First-principles data

K2Si4O9 (space group P-1, No. 2); DD-RSH-CAM; calculated fundamental gap at the DD-RSH-CAM level 9.47 eV
CuFe2Ge2 (space group Pmma, No. 51); r2SCAN meta-GGA; formation enthalpy 0.0 eV/atom
NbCsN2 (space group I-42d, No. 122); r²SCAN+rVV10; volumetric mass density 5.05 g/cm^3; cohesive energy 5.34 eV/atom
ordered Sn0.75Ge0.25O2 (space group Immm, No. 71), Be in an interstitial position (Be_{i}); the study of a defect (r²SCAN, against HSE06's band edges); defect formation energy for a midgap Fermi level, minimized over the allowed atomic chemical potentials -1.17 eV; formation energy of the interstitial with the Fermi level at midgap, referenced to the pure element -4.44 eV
BiIn3S4 (space group Cc), interstitial Au; the study of a defect (r²SCAN+rVV10, against HSE06's band edges); defect formation energy for a midgap Fermi level, minimized over the allowed atomic chemical potentials 0.37 eV; formation energy of the interstitial with the Fermi level at midgap, referenced to the pure element 0.27 eV
V3Pb2O9 (space group Cc, No. 9); r²SCAN+U; cell volume per atom 14 Å3/atom [experimental value: V3Pb2O9 (P1): volume 13.55 Å³/atom (293 K, diffraction)]
Ga8HfC7 (space group R-3m, No. 166), (0001) slab; r2SCAN meta-GGA (remark: on (0001), next to Ga); activation barrier Ea for dissociative adsorption of H2(g) calculated with the r2SCAN functional 0.422 eV; TS energy for H2 bond scission calculated with the r2SCAN meta-GGA 0.42 eV; H2 dissociated-state energy with the fragments next to each other (r2SCAN meta-GGA) -0.64 eV
MgY2Ge2 (space group P4/mbm, No. 127), (221) slab; DFT (PBEsol); γ_surf 1.4 J/m^2
Sc2S (space group R-3m, No. 166); r²SCAN+rVV10; incompressibility 78 GPa
La2N (space group R-3m, No. 166); optB86b-vdW (remark: the magnetic order is undecided); total magnetic moment per atom 0.1 Bohr magnetons per atom
Al5RhSc (space group P4/mmm, No. 123), P in an interstitial position (P_{i}); r2SCAN meta-GGA; change in cell volume induced by one extra phosphorus atom 15.1 Å3; total magnetic moment of the cell with one extra P atom relative to the pristine cell 0.00 μ_B
InIr7 (space group Fm-3m, No. 225); r2SCAN meta-GGA; cell volume per atom 15 Å3/atom
BaSrLuBiO6 (space group Pc); r2SCAN meta-GGA; shear modulus μ 71 GPa; Young's modulus 180 GPa
Ti8Si (space group C2/m, No. 12), (11-3) slab; DFT (PBEsol); γ_surf 2.0 J/m^2
marcasite FeTe2 (space group Pnnm, No. 58); r2SCAN meta-GGA; formation enthalpy -0.1 eV/atom [experimental value: formation enthalpy -17.2 kcal/mol, or -0.249 eV/atom (298 K)]
WSn3O6 (space group C2/c, No. 15); HSE06 hybrid DFT; calculated electronic band gap 1.8 eV
Sc5GeTe5 (space group C2/m), (101) surface; r²SCAN+rVV10; electron work function 4.0 eV
TiAgLiF6 (space group P-31c, No. 163), (10-12) slab; r2SCAN meta-GGA (remark: perhaps lowered by a distortion); γ_surf 0.3 J/m^2
MgCd3Te4 (space group Amm2), Bi on Te's site; the study of a defect (r²SCAN+rVV10, along one configuration coordinate); FWHM of the defect emission band at 300 K 0.27 eV; Huang-Rhys factor of the defect 16.1
NiAl2O4 (space group Imma); r²SCAN+U+rVV10; volumetric mass density 4.53 g/cm^3; energy relative to the most stable decomposition products 20 meV/atom [experimental value: NiAl2O4 (spinel, Fd-3m): density 4.5 g/cm³ (X-ray density)]
Pd2BaGe (space group Pmmn, No. 59); r2SCAN meta-GGA; incompressibility 60 GPa
InBi3O6 (space group R-3, No. 148); DD-r²SCANH with spin-orbit coupling; excess of the smallest direct bandgap over the fundamental bandgap at the DD-r2SCANH level 0.00 eV
AlCl3 (space group Cmcm, No. 63); r2SCAN meta-GGA; high-frequency dielectric constant ε∞ (r2SCAN) 3.03
ordered In1.9375Al0.0625O3 (space group R3, No. 146); r²SCANh; total magnetic moment per atom 0.0 Bohr magnetons per atom
In3Ag2K (space group Cmcm, No. 63); r2SCAN meta-GGA; cell volume per atom 26 Å3/atom
Mg2Ge2As3P (space group C2), (30-1) surface; r2SCAN meta-GGA; ionization potential (IP) 5.3 eV
V (space group Im-3m, No. 229), (211) slab; r2SCAN meta-GGA; electron work function 4.0 eV [experimental value: V (bcc, Im-3m): work function 4.3 eV (photoelectric emission)]
Rh3Al5 (space group Cmmm); r2SCAN meta-GGA; calculated electronic band gap 0.0 eV
Ga3OsBa (space group Pm-3m, No. 221), (100) slab; DFT (PBEsol); γ_surf 1.1 J/m^2
Ta2Bi2SrO9 (space group I4/mmm, No. 139); HSE06 hybrid DFT; calculated electronic band gap 3.7 eV [experimental value: Ta2Bi2SrO9 (Cmc21): band gap 3.94 eV (photoconductivity)]
ullmannite-type NiSbSe; r²SCAN+rVV10; volumetric mass density 7.69 g/cm^3; energy relative to the most stable decomposition products -28 meV/atom; cohesive energy 3.80 eV/atom; density of states at the Fermi level 0.45 per eV per atom
Ir7Sn4B3 (space group P63/m), (10-10) surface; r2SCAN meta-GGA; γ_surf 1.3 J/m^2